Sc₆CSb (space group R3̄)
functional: HSE06
ΔE_f: -0.49 eV atom⁻¹

Co₂W₂NbTa₃ (space group Pmm2), on the lattice of Ta3NbW2Ru2
functional: PBEsol
electronic DOS in a window of about ±0.2 eV centered on the Fermi energy: 0.930 states/eV per atom
spin polarization near the Fermi level: 13.61 %
largest single-site spin moment (m_max): 1.010 Bohr magnetons

TiZr₂S₂Se₄ (space group P3m1), +2% biaxial strain in the (0001) plane
functional: r2SCAN+D3(BJ)
lattice constant a: 3.746 angstrom
length of lattice vector c: 17.86 angstrom
crystallographic density D_x: 4.671 g/cm³
average nearest-neighbour interatomic distance: 2.618 angstrom
shortest bond length from S to its first coordination sphere: 2.579 angstrom
maximum first-shell S–neighbour separation r_max: 2.580 angstrom

Yb4Bi2O (space group I4/mmm)
functional: r2SCAN+D4
remark: 4f levels left out
theoretical E_g^dir: 1.166 eV

Sn₄Sc₈TeSe₃ (space group R3̄m)
functional: r2SCAN
single-crystal elastic constant C44: 55.68 GPa
ν_VRH: 0.285
polycrystalline longitudinal elastic wave velocity v_l: 4.631 km s⁻¹
polycrystalline transverse sound velocity: 2.541 km s⁻¹
elastic Debye temperature θ_D: 293.4 K

cobalt mononitride (space group P6₃mc)
functional: r2SCAN
cell volume per atom: 9.4 Å³/atom

CsCl-type RhSc
functional: LAK
ΔE_f: -1.07 eV atom⁻¹
experiment: formation enthalpy = -189 kJ/mol

GaAl₂Mn (space group P6₃/mmc), spins up-up-down-down
functional: r2SCAN
theoretical E_gap: 0.00 eV

TlAgNa₂F₆ (space group R3), -3% biaxial strain in the (11-20) plane, other dimensions held
functional: B3LYP
theoretical E_gap: 3.03 eV

Pd₂Sr₂TeSeO₁₂ (space group C2)
functional: PBEsol
lowest Γ-point phonon frequency excluding acoustic modes (imaginary reported as negative): 62.17 cm-1
mean electronic dielectric constant ε_∞: 5.023
mean long-wavelength refractive index: 2.241

CoCaSb₂ (space group P4/nmm), at 6 GPa
functional: r2SCAN
net spin moment: 0.21 μB per atom

Sb₃S₂ (space group I4/mmm)
functional: LDA (VWN)
electronic DOS in a window of about ±0.2 eV centered on the Fermi energy: 0.526 states/eV per atom

Ti₅ZrHfSc (space group Amm2)
functional: r2SCAN
cell volume per atom: 19.5 Å³/atom

Hf₃S₂SeTe₃ (space group R3)
functional: rev-vdW-DF2
electronic DOS in a window of about ±0.2 eV centered on the Fermi energy: 0.230 states/eV per atom

Ir3Pd5 (space group P4/mmm)
functional: HSE06
theoretical E_gap: 0.00 eV

CsIBr₆ (space group C2/m)
functional: PBEsol
directional harmonic mean hole mass ⟨1/m_h*⟩⁻¹: 0.346 m_e
G_VRH: 4.63 GPa
polycrystalline Young's modulus (Hill): 11.79 GPa
E − E(P1̄): 47.02 meV/atom
ν_VRH: 0.274

AlSiO₃ (space group P3̄1m), +2% uniaxial strain along [1-100], other dimensions held
functional: HSE06+BSE
energy of the first bright exciton: 5.764 eV
refractive index at λ = 589 nm from the Bethe–Salpeter equation: 1.850

NiCo₃Ta₄ (space group Amm2)
functional: r2SCAN
ΔE_f: -0.09 eV atom⁻¹

LiYBaSe₃ (space group Cmcm)
functional: evGW0@r2SCAN
theoretical E_g^dir: 3.057 eV

AlPd₆Mg (space group P4/mmm)
functional: r2SCAN
B_0: 159 GPa

Ca2NiAu3Ga4 (space group P-4m2), +3.6% biaxial strain in the (100) plane
functional: r2SCAN
cell volume per atom: 19.6 Å³/atom

Ni₄Ti₃Mg (space group R3̄m)
functional: SevenNet-0 (machine-learned potential)
lowest Γ-point phonon frequency excluding acoustic modes (imaginary reported as negative): 72.03 cm-1

PtMoSe₃Te (space group Cm)
functional: HSE06+D3(BJ)
theoretical E_gap: 0.00 eV

RaZn2P2 (space group P-3m1)
functional: r2SCAN
cell volume per atom: 23.0 Å³/atom

Al₂CdTe₄ (space group P4̄2m)
functional: SCAN0
theoretical E_g^dir: 3.141 eV

corundum-type indium sulfide, +0.5% uniaxial strain along [11-20]
functional: PET-OMAD-S (machine-learned potential)
cell volume per atom: 22.0 Å³/atom
experiment: unstrained In2S3 (R-3c): volume = 21.83 Å³/atom (diffraction)

VAl₃C₂P₂ (space group P3̄m1)
functional: PET-MAD-S 1.6 (machine-learned potential)
cell volume per atom: 11.8 Å³/atom

MnRaSeO₆ (space group P312), at 6 GPa
functional: PBEsol
cell volume per atom: 13.3 Å³/atom

Zn5Ir6Al (space group Immm), -2% uniaxial strain along [100]
functional: r2SCAN+D3(BJ)-ATM
cell volume per atom: 13.3 Å³/atom

SnRu₂La₂Si (space group P4mm)
functional: optB88-vdW
remark: doubtful: it includes the strain energy of another functional's geometry
ΔE_f: -0.61 eV atom⁻¹

Ti₂Pb₃O₅F₄ (space group I4/mmm), at 16 GPa
functional: rSCAN
theoretical E_g^dir: 2.149 eV

AuZn5 (space group P21/m), -1.5% biaxial strain in the (010) plane
functional: LDA
theoretical E_gap: 0.00 eV